Simulation summary

Ti5Cr [Cmmm, orthorhombic] by DFT-PBEsol -> enthalpy of formation 0.0 eV atom⁻¹
WNi3 [P63/mmc, hexagonal] by RPA@r²SCAN -> enthalpy of formation 0.0 eV atom⁻¹
TiMn2Te6 [C2/m], +3% shear strain between [010] and [001] by DFT-HSE06 -> maximum local spin moment 3.821 Bohr magnetons
RuRh8 [I4/mmm, tetragonal] by vdW-DF3-opt1 -> electronic DOS in a window of about ±0.2 eV centered on the Fermi energy 1.139 states/eV per atom
Ti2WSi3C6 [P3m1, trigonal] by SCAN (remark: doubtful: it includes the strain energy of another functional's geometry) -> enthalpy of formation -0.1 eV atom⁻¹
Mn3Pd4 [C2/m, monoclinic] by DFT-PBEsol (remark: not the ground state) -> net magnetization 1.9 μB/atom
LiGeBiTe3 [P3m1, trigonal] by MACE-MPA-0 (machine-learned potential) (remark: without LO-TO splitting) -> highest-frequency Γ mode without LO–TO splitting 193 cm-1
post-perovskite Fe2O3 [Cmcm], -0.8% biaxial strain in the (001) plane by DFT-PBEsol (remark: doubtful) -> average volume per atom 9 Å³ per atom [experiment: unstrained Fe2O3 (R-3c): volume = 10.06 Å³/atom (diffraction)]